Computed values

formula; symmetry; case; functional; remark; result; lab value
orthorhombic Ti₃Nb; Amm2; -; PET-OMat-S (machine-learned potential); doubtful: it relaxed to a cell whose proportions differ from the given one's by over 8%; E_form 0.04 eV/atom; -
triclinic AlBr₂I; P-1; 2 GPa; rVV10; without LO-TO splitting; top zone-centre optical mode 438 cm⁻¹; -
orthorhombic Sc₃Zr; Pmm2; -; r2SCAN; -; atomic volume 24.3 Å³ per atom; -
TaBiO5; C2/c; on the lattice of VBiO5; r2SCAN; -; "softest optical mode frequency at q = 0 (negative if unstable) -44.85 cm⁻¹; mean high-frequency relative permittivity 4.046; polarization-averaged long-wavelength refractive index 2.011"; -
tetragonal Cs₃KPt₂H₄; P-4m2; -; r2SCAN; -; "softest optical mode frequency at q = 0 (negative if unstable) 15.74 cm⁻¹; mean high-frequency relative permittivity 3.345; polarization-averaged long-wavelength refractive index 1.829"; -
tetragonal CaAgAsO₄; I-4; -; MACE-MPA-0 (machine-learned potential); -; softest optical mode frequency at q = 0 (negative if unstable) 57.88 cm⁻¹; -
trigonal TaSnS₂Se₂; P3m1; -; r2SCAN+rVV10; -; atomic volume 22.4 Å³ per atom; -
cubic Cs₂CdGeCl₆; Fm-3m; -; WC; -; atomic volume 28.6 Å³ per atom; -
orthorhombic Ca₂CdTe₂S; Immm; -; r2SCAN; -; "softest optical mode frequency at q = 0 (negative if unstable) -79.59 cm⁻¹; mean high-frequency relative permittivity 6.694; polarization-averaged long-wavelength refractive index 2.587"; -
cubic MgRh₂In; Fm-3m; -; MACE-MPA-0 (machine-learned potential); without LO-TO splitting; top zone-centre optical mode 253 cm⁻¹; -
AlNbO4; Cmmm; +2% biaxial strain in the (100) plane; LDA; -; computed min. direct gap 1.589 eV; -
Ni3Al; Fm-3m; -; r2SCAN; -; atomic volume 11.0 Å³ per atom; -
trigonal ScInGa₂N₄; P3m1; 1.5 GPa; PET-OMat-S (machine-learned potential); -; "average κL at 300 K 44.80 W/m·K; phonon thermal conductivity κph in the plane normal to c at 300 K 55.13 W/m·K; lattice contribution to the c-axis thermal conductivity at 300 K 24.16 W/m·K; direction-averaged lattice contribution to the thermal conductivity at 300 K with every element isotopically pure 46.46 W/m·K"; -
cubic Sr₃CeHg₄; Im-3m; -; LDA; -; "density of states within about 0.4 eV of the Fermi energy 1.721 states/eV per atom; electron spin polarization in an energy window around EF 51.35 %; highest spin moment of any atom 0.875 μ_B"; -
hexagonal DyAg₃Ga₂; P6/mmm; -; r2SCAN; -; highest spin moment of any atom 4.582 μ_B; -
tetragonal Co₂Pt₃Cu; P4/mmm; -; r2SCAN+rVV10; -; "density of states within about 0.4 eV of the Fermi energy 0.723 states/eV per atom; electron spin polarization in an energy window around EF -51.52 %; highest spin moment of any atom 2.192 μ_B"; -
tetragonal BaMgAl₃; I-4m2; -; r2SCAN; -; "density of states within about 0.2 eV of the Fermi energy 0.344 states/eV per atom; isotropically averaged Drude plasma energy 3.847 eV; intraband plasma energy for polarisation parallel to the basal plane 4.269 eV; c-axis Drude plasma frequency 2.819 eV; ρ × λ (directional average) 22.65 10⁻¹⁶ Ω m²; ρλ figure of merit for basal-plane transport 19.58 10⁻¹⁶ Ω m²"; -
monoclinic WMoSiGe₃; Cm; -; r2SCAN; -; "minimum first-shell distance around Ge 2.609 Å; longest center-to-vertex distance in the Ge coordination polyhedron 2.743 Å"; -
tetragonal zircon BiVO₄; -; biaxially strained by +0.75% in the (001) plane; vdW-DF-cx; -; atomic volume 14.8 Å³ per atom; unstrained BiVO4 (I41/amd): volume = 14.63 Å³/atom (diffraction)
ScRhPt2; P4/mmm; -; PET-OMat-S (machine-learned potential); -; "elastic stiffness constant C44 125.0 GPa; Poisson's ratio (Voigt–Reuss–Hill average) 0.290; longitudinal sound velocity vl (polycrystalline) 4.751 km s⁻¹; transverse acoustic velocity vT in polycrystalline form 2.585 km s⁻¹; Debye temperature from elastic wave velocities 342.7 K"; -
orthorhombic Ta₂NbWRu₂; Cmmm; 10 GPa; PBEsol; -; atomic volume 15.3 Å³ per atom; -
orthorhombic Fe₆Al₃VSi₂; Cmmm; +1.6% strain applied along the [001] axis; r2SCAN; -; "cell parameter a 3.929 Å; cell length b 11.78 Å; cell parameter along the c axis 5.729 Å; calculated density 6.551 g/cc; average nearest-neighbour interatomic distance 2.397 Å; minimum first-shell distance around Al 2.456 Å"; -
rhombohedral Cd₂HgZnS₄; R3m; -; PET-MAD-S 1.6 (machine-learned potential); -; bulk modulus B 61 GPa; -
tetragonal LaZr₅Al₄; P4/mmm; -; PBEsol; -; softest optical mode frequency at q = 0 (negative if unstable) 44.03 cm⁻¹; -
tetragonal AuSbO₄; I-4; -; mBJ; doubtful; harmonic mean of the directional hole effective masses 3.073 m_e; -
tetragonal BiInO₂S; P4mm; -; r2SCAN; doubtful: two programs disagree under PBEsol; harmonic mean of the directional hole effective masses 0.881 m_e; -
Cd3Hg2S2Te3; Imm2; -; Stillinger-Weber (force field); -; atomic volume 30.0 Å³ per atom; -
tetragonal Hf₂Si; I4/mcm; biaxially strained by +2.4% in the (001) plane; PBEsol; -; atomic volume 18.8 Å³ per atom; -
monoclinic VMoSi₃Ge; Cm; biaxially strained by +3% in the (100) plane; r2SCAN; -; "longest center-to-vertex distance in the V coordination polyhedron 2.687 Å; strain along the (100) plane normal -1.071 %"; -
orthorhombic Ba₃SnS₄; Pmm2; 4 GPa; r2SCAN; -; "softest optical mode frequency at q = 0 (negative if unstable) 40.90 cm⁻¹; mean high-frequency relative permittivity 6.521; polarization-averaged long-wavelength refractive index 2.554"; -
trigonal In₄Al₂AsSb₅; P3m1; biaxially strained by +2% in the (0001) plane; PBEsol; -; atomic volume 32.5 Å³ per atom; -
beta-PbO; Pbcm; +1% biaxial strain in the (100) plane, other dimensions held; LDA; -; "ΔE vs. the undeformed cell 1.332 meV per atom; direction-averaged in-plane stress σip (positive for tension) 1.139 GPa"; -